DFT results

| crystal | symmetry | case | functional | remark | result | measured |
|---|---|---|---|---|---|---|
| AuCuIn2O2Se2 | P-4m2 | - | MACE-MPA-0 (machine-learned potential) | - | formation energy from the elements -0.62 eV per atom | - |
| MnBiAsO$_5$ | P$\bar{1}$, No. 2 | - | SCAN+rVV10 | - | net magnetization 0.00 μB/atom | - |
| Ge$_3$Sn$_2$C$_3$ | P$\bar{6}$m2, No. 187 | - | r²SCAN+rVV10 | - | density of states within about 0.2 eV of the Fermi energy 0.333 states/eV per atom | - |
| SrPdF$_6$ | R$\bar{3}$m, No. 166 | - | r2SCAN | - | formation energy from the elements -2.58 eV per atom | - |
| Sb$_2$O$_3$ | P2$_1$/c, No. 14 | - | r²SCAN+rVV10 | doubtful: it includes the strain energy of another functional's geometry | formation energy from the elements -1.48 eV per atom | Sb2O3 (II, octahedral, Fd-3m): formation enthalpy = -166.6 kcal/mol (298 K) |
| BaSr$_2$Sc$_2$O$_6$ | I4/mmm, No. 139 | - | r2SCAN | - | calculated minimum direct band gap 2.349 eV | - |
| Ca$_8$BiPTe$_4$Br$_2$ | C222, No. 21 | - | r2SCAN | - | formation energy from the elements -1.78 eV per atom | - |
| Li$_2$MnCl$_4$ | I$\bar{4}$2m, No. 121 | moments aligned in the same direction | MS0 | - | cell volume per atom 23.6 Å³/atom | - |
| Nb$_3$Ti$_2$Mo$_2$ | R$\bar{3}$m, No. 166 | - | HSE06 | - | calculated E$_{gap}$ 0.00 eV | - |
| Sn8Ge7Si | P3m1 | +1% biaxial strain in the (11-20) plane | GFN1-xTB (tight binding) | - | cell volume per atom 28.7 Å³/atom | - |
| AgCuBi2O2S2 | P-4m2 | - | MACE-MPA-0+D3(BJ) (machine-learned potential) | - | formation energy from the elements -0.81 eV per atom | - |
| KRuO3 | P21/c | - | HSE06 | doubtful | maximum site-projected spin moment 0.649 μ_B | - |
| SO$_3$ | Cmcm, No. 63 | - | HSE06+D3 | - | cell volume per atom 19.3 Å³/atom | SO3 (Pna21): volume = 14.34 Å³/atom (diffraction) |
| TaRuCo$_2$ | I4/mmm, No. 139 | under biaxial strain of +1.6% in the (001) plane | r2SCAN | - | lattice strain perpendicular to the (001) planes -1.442 % | - |
| Nb$_6$Cr$_5$Ni | Immm, No. 71 | - | PBEsol | - | density of states within about 0.4 eV of the Fermi energy 0.945 states/eV per atom | - |
| BeTiIrGa | F$\bar{4}$3m, No. 216 | - | r2SCAN | - | cell volume per atom 13.3 Å³/atom | - |